{"compound": "monoclinic Ta3VO10", "space_group": "Pm, #6", "system": "under 12 GPa", "method": "PET-OMat-S (machine-learned potential)", "volume [Å³/atom]": 12.4}
{"compound": "tetragonal Nb2Ti3N5", "space_group": "I4/mmm, #139", "method": "DFT-LDA", "volume [Å³/atom]": 9.6}
{"compound": "rhombohedral ZnAuGaO4", "space_group": "R3m, #160", "method": "MACE-MPA-0 (machine-learned potential)", "volume [Å³/atom]": 12.3}
{"compound": "rhombohedral ordered CdS0.4Se0.4Te0.2", "space_group": "R-3m, #166", "method": "DFT (PBEsol)", "volume [Å³/atom]": 22.2}
{"compound": "orthorhombic RuCoIrPtSi8", "space_group": "Pmm2, #25", "system": "(001) in-plane biaxial strain of -2.4%", "method": "DFT (PBEsol)", "volume [Å³/atom]": 14.4}
{"compound": "trigonal ordered Sn0.125Ge0.25Si0.625", "space_group": "P3m1, #156", "system": "(0001) in-plane biaxial strain of +1.6%", "method": "GFN1-xTB (tight binding)", "volume [Å³/atom]": 24.1}
{"compound": "tetragonal Ag", "space_group": "I4/mmm, #139", "method": "DFT (PBE)", "volume [Å³/atom]": 18.0, "measured": "Ag (Fm-3m): volume = 16.87 Å³/atom (diffraction)"}
{"compound": "monoclinic Mg2CdZn3O6", "space_group": "Cm, #8", "method": "MACE-MPA-0 (machine-learned potential)", "volume [Å³/atom]": 13.0}
{"compound": "orthorhombic WRuIr2", "space_group": "Pmm2, #25", "method": "DFT (PBE)", "volume [Å³/atom]": 14.6}
{"compound": "Ru4PtCu4Al3", "space_group": "Cm", "system": "+1% biaxial strain in the (001) plane", "method": "MACE-MPA-0 (machine-learned potential)", "volume [Å³/atom]": 13.5}
{"compound": "orthorhombic GeZr2O6", "space_group": "Immm, #71", "method": "DFT (PBE)", "volume [Å³/atom]": 10.6}
{"compound": "trigonal Cu2AsBr", "space_group": "P3m1, #156", "system": "ε_[11-20] = +1.5%, uniaxial", "method": "PBE+D3(BJ)", "volume [Å³/atom]": 20.3}
{"compound": "monoclinic Zn2As2O7", "space_group": "C2/m, #12", "method": "DFT (PBE)", "volume [Å³/atom]": 12.5, "measured": "Zn2As2O7 (C2/c): volume = 12.13 Å³/atom (240 K, diffraction)"}
{"compound": "trigonal CSi7", "space_group": "P3m1, #156", "method": "DFT (PBEsol)", "volume [Å³/atom]": 17.6}
{"compound": "Ti2TaNbN4", "space_group": "R3m", "system": "-0.8% biaxial strain in the (0001) plane", "method": "DFT (PBEsol)", "volume [Å³/atom]": 9.8}
{"compound": "tetragonal MgScSe2I", "space_group": "I-4m2, #119", "method": "r2SCAN meta-GGA", "volume [Å³/atom]": 29.7}